Simulation summary

PBE+D3(BJ) gives Hf1 Mo2 Re1 S8 (space group P3m1) a density of 6.176 g/cm³, a mean distance to the nearest neighbour of 2.433 Å, a lattice constant a of 3.257 Å, a lattice constant c of 23.80 Å and a mean distance from the Hf site to its 6 nearest neighbours of 2.496 Å.

PBEsol gives Al2 Cl8 K1 Rb1 (space group Cmmm) a density of 2.472 g/cm³, a mean distance to the nearest neighbour of 2.507 Å, a lattice constant a of 9.024 Å, a lattice constant b of 9.025 Å, a lattice constant c of 7.624 Å and a mean distance from the Cl site to its first shell of neighbours of 2.323 Å.

PBEsol gives Mg5ZnS5Se (space group P2) a density of 2.620 g/cm³, a mean distance to the nearest neighbour of 2.411 Å, a lattice constant a of 5.651 Å, a lattice constant b of 5.647 Å, a lattice constant c of 8.920 Å and a β of the conventional cell of 108.4 °.

Experiment gives GeSb4Te7 (P-3m1) a density of 6.503 g/cm³ (trigonal, calculated from lattice parameters) and a = 4.24, c = 23.8 Å (hexagonal layered 12-layer stack, powder X-ray diffraction). rev-vdW-DF2 gives hexagonal GeSb4Te7 (space group P-3m1) a density of 6.363 g/cm³, a mean distance to the nearest neighbour of 3.032 Å, a lattice constant a of 4.307 Å, a lattice constant c of 23.60 Å and a mean distance from the Sb site to its 6 nearest neighbours of 3.107 Å.

PBEsol gives Cd1 F8 Mg3 (space group Amm2) a density of 3.889 g/cm³, a mean distance to the nearest neighbour of 2.003 Å, a lattice constant a of 6.736 Å, a lattice constant b of 13.43 Å and a lattice constant c of 6.368 Å.

r2SCAN+rVV10 gives Ga2 I2 O1 Te1 (space group Pmm2) a density of 5.884 g/cm³, a mean distance to the nearest neighbour of 2.539 Å, a lattice constant a of 3.869 Å, a lattice constant b of 4.458 Å, a lattice constant c of 8.783 Å and a mean distance from the Ga site to its first shell of neighbours of 2.470 Å.

PBEsol gives Hf1 O6 Pb2 Zr1 (space group I4mm) a density of 9.086 g/cm³, a mean distance to the nearest neighbour of 2.132 Å, a lattice constant a of 5.814 Å, a lattice constant c of 8.436 Å and a mean distance from the Zr site to its 6 nearest neighbours of 2.090 Å.

PBE predicts that La2YAlO6 (space group P3m1) has a density of 5.678 g/cm³, a mean distance to the nearest neighbour of 2.200 Å, a lattice constant a of 3.731 Å, a lattice constant c of 11.88 Å and a mean distance from the Al site to its 4 nearest neighbours of 2.065 Å.

PBE gives Hg3 Pb1 Se2 Te2 (space group Pm) a density of 7.074 g/cm³, a mean distance to the nearest neighbour of 2.780 Å, a lattice constant a of 7.804 Å, a lattice constant b of 4.641 Å, a lattice constant c of 15.95 Å and a β of the conventional cell of 96.69 °.

PBEsol predicts that Li1 Mg1 P1 (space group P4/nmm) has a density of 2.196 g/cm³, a mean distance to the nearest neighbour of 2.530 Å, a lattice constant a of 3.805 Å, a lattice constant c of 6.497 Å and a mean distance from the P site to its 9 nearest neighbours of 2.631 Å.

PBEsol gives LuNbS4 (space group I-4m2) a density of 4.771 g/cm³, a mean distance to the nearest neighbour of 2.449 Å, a lattice constant a of 4.990 Å, a lattice constant c of 11.08 Å and a mean distance from the Lu site to its 6 nearest neighbours of 2.571 Å.

PBEsol predicts that Hg1 Se2 Zn1 (space group P3m1) has a density of 6.881 g/cm³, a mean distance to the nearest neighbour of 2.503 Å, a lattice constant a of 4.145 Å, a lattice constant c of 6.876 Å and a mean distance from the Hg site to its 4 nearest neighbours of 2.627 Å.

PBEsol predicts that PdPt3 (space group Pmmm) has a density of 19.32 g/cm³, a mean distance to the nearest neighbour of 2.756 Å, a lattice constant a of 2.756 Å, a lattice constant b of 3.907 Å, a lattice constant c of 5.520 Å and a mean distance from the Pt site to its 12 nearest neighbours of 2.760 Å.

In experiments on unstrained Na2S (cubic, Fm-3m), the density is 1.856 g/cm³ (287 K). PBE predicts that cubic Na₂S ((001)-plane biaxial strain: -0.8%) has a density of 1.856 g/cm³, a mean distance to the nearest neighbour of 2.830 Å, a shortest distance from Na to its first shell of neighbours of 2.830 Å, a longest distance from Na to its first shell of neighbours of 2.830 Å and a strain normal to the (001) plane of 0.470 %.

PBEsol predicts that Ni3 Pt2 Ru3 (space group P4mm) has a density of 14.21 g/cm³, a mean distance to the nearest neighbour of 2.581 Å, a lattice constant a of 3.735 Å, a lattice constant c of 7.284 Å and a mean distance from the Ru site to its 12 nearest neighbours of 2.634 Å.

PBEsol predicts that Ca1 Li2 S4 Zr1 (space group Pc) has a density of 2.991 g/cm³, a mean distance to the nearest neighbour of 2.544 Å, a lattice constant a of 6.687 Å, a lattice constant b of 7.423 Å, a lattice constant c of 6.383 Å and a β of the conventional cell of 106.6 °.

PBE gives Ag2SnCl6 (space group P4/mnc) a density of 3.384 g/cm³, a mean distance to the nearest neighbour of 2.516 Å, a lattice constant a of 8.164 Å, a lattice constant c of 8.056 Å and a mean distance from the Ag site to its 8 nearest neighbours of 3.354 Å.

rev-vdW-DF2 predicts that B3 In1 N4 (space group Pm) has a density of 4.806 g/cm³, a mean distance to the nearest neighbour of 1.566 Å, a lattice constant a of 4.570 Å, a lattice constant b of 2.657 Å, a lattice constant c of 5.820 Å and a β of the conventional cell of 96.51 °.

LDA predicts that pyrochlore Bi₂Ru₂O₇ ((001)-plane biaxial strain: -1%) has a density of 9.325 g/cm³, a mean distance to the nearest neighbour of 2.025 Å, a shortest distance from Bi to its first shell of neighbours of 2.196 Å and a longest distance from Bi to its first shell of neighbours of 2.196 Å.

LDA gives Hg2AsBr (space group R3m) a density of 7.698 g/cm³, a mean distance to the nearest neighbour of 2.616 Å, a lattice constant a of 4.416 Å, a lattice constant c of 21.31 Å and a mean distance from the Br site to its 4 nearest neighbours of 2.934 Å.

Experimentally, LiAlO2 (R-3m) has a density of 3.401 g/cm³ (α) and a = 2.801, c = 14.214 Å (α, NaHF2 type). PBEsol gives alpha-LiAlO2 (space group R-3m) a density of 3.401 g/cm³, a mean distance to the nearest neighbour of 1.962 Å, a lattice constant a of 2.803 Å, a lattice constant c of 14.19 Å and a mean distance from the Al site to its 6 nearest neighbours of 1.915 Å.

rev-vdW-DF2 gives Cd1 Ge1 Te2 (space group I4/mcm) a density of 6.523 g/cm³, a mean distance to the nearest neighbour of 2.916 Å, a lattice constant a of 8.022 Å, a lattice constant c of 6.966 Å and a mean distance from the Te site to its 2 nearest neighbours of 2.754 Å.

PBE gives Bi2 O6 Ru1 Ti1 (space group Pmm2) a density of 8.321 g/cm³, a mean distance to the nearest neighbour of 2.018 Å, a lattice constant a of 3.989 Å, a lattice constant b of 7.913 Å, a lattice constant c of 4.190 Å and a mean distance from the Ti site to its 5 nearest neighbours of 1.954 Å.

PBEsol predicts that Co1 Ni2 Ru1 (space group P3m1) has a density of 10.19 g/cm³, a mean distance to the nearest neighbour of 2.456 Å, a lattice constant a of 2.557 Å, a lattice constant c of 7.982 Å and a mean distance from the Ru site to its 12 nearest neighbours of 2.536 Å.